crystal; symmetry; system; theory; remark; V/N [Å^3/atom]; expt.
HfZr2Co3Zn3In3; Imm2, no. 44; +1% biaxial strain in the (001) plane; DFT (r2SCAN); -; 16.1; -
In2Ga3N4Sb; R3m, no. 160; -; DFT-PBEsol; -; 16.0; -
Zr3AlC; Pm-3m, no. 221; -; DFT (r2SCAN); -; 18.4; -
hexagonal InFeO3; -; at 3 GPa; optPBE-vdW; "not the ground state; doubtful"; 11.5; InFeO3 (P63/mmc) at ambient pressure: volume 11.67 Å³/atom (296 K, diffraction)
RbBiTe2; R-3m; -; PET-OMAD-S (machine-learned potential); -; 37.9; -
Zn2Hg2SSe3; P3m1, no. 156; -; DFT-PBEsol; -; 24.7; -
α-Ti; -; -1.6% uniaxial strain along [1-100]; vdW-DF3-opt2; -; 16.8; unstrained Ti (P63/mmc): volume 17.66 Å³/atom (diffraction)
SnSi6C2Ge5; R3m, no. 160; -; DFT-PBEsol; -; 18.8; -
Ta4GaSi; I422, no. 97; -; MACE-MPA-0 (machine-learned potential); -; 16.6; -
PtGe2; Fm-3m; -; hybrid DFT (HSE06); -; 18.0; PtGe2 (Pnnm): volume 17.39 Å³/atom (diffraction)
Cu2CdSiTe3Se; Cm, no. 8; -; DFT (r2SCAN); -; 26.5; -
MgHg4Se4Te; I-4m2; +2.4% biaxial strain in the (001) plane; DFT-PBEsol; -; 29.6; -
SnCd4Se2Te3; R3m, no. 160; -; HISS; -; 26.4; -
Pb2SeS; C2/m, no. 12; -; PET-OMAD-S (machine-learned potential); -; 27.0; -
BaAu2As2; P2_1/m, no. 11; -; DFT (r2SCAN); -; 23.2; -
CuAlO2; Pna2_1, no. 33; -; OFR2; -; 10.9; CuAlO2 (R-3m): volume 10.04 Å³/atom (diffraction)
In2Al2Sb3As; R3m, no. 160; -; DFT-PBEsol; -; 30.3; -
Pb5Se3Te2; Immm, no. 71; -; r²SCAN+rVV10; -; 31.0; -
Hf3Pd2; I4/mmm, no. 139; -; DFT-PBEsol; -; 18.6; -
Rb4NaH5; R-3m; -; DFT (r2SCAN); -; 24.2; -
Hf2ZrS4Se2; P3m1; -; HSE06+D3(BJ); -; 22.1; -
Pd6GeSi2; P-62m; -; DFT-PBEsol; -; 14.2; -
RhAuCuZn; Pmmm; -; DFT-PBEsol; -; 13.7; -
inverse perovskite Sc3InN; -; -2% uniaxial strain along [111]; DFT (r2SCAN); -; 17.5; unstrained Sc3InN (Pm-3m): volume 17.60 Å³/atom (diffraction)
Cs3KAu2P2; Pm, no. 6; -; DFT (r2SCAN); -; 33.7; -
GaBi; Fm-3m; -; DFT-PBEsol; -; 25.5; -
Ag2InGaTeSe3; P1, no. 1; -; DFT (r2SCAN); -; 27.9; -
BaPtInSn2; Imm2; -; DFT (r2SCAN); -; 27.1; -
Pt3Ag2; P-3m1, no. 164; -; PET-MAD-S 1.6 (machine-learned potential); -; 16.0; -
OsFeP4; P2/m, no. 10; -; DFT-PBEsol; -; 13.5; -
ZnScGaS3Te; P1, no. 1; -; DFT (r2SCAN); -; 25.5; -
NbRhGe; F-43m, no. 216; +1% uniaxial strain along [110]; DFT (r2SCAN); -; 17.5; -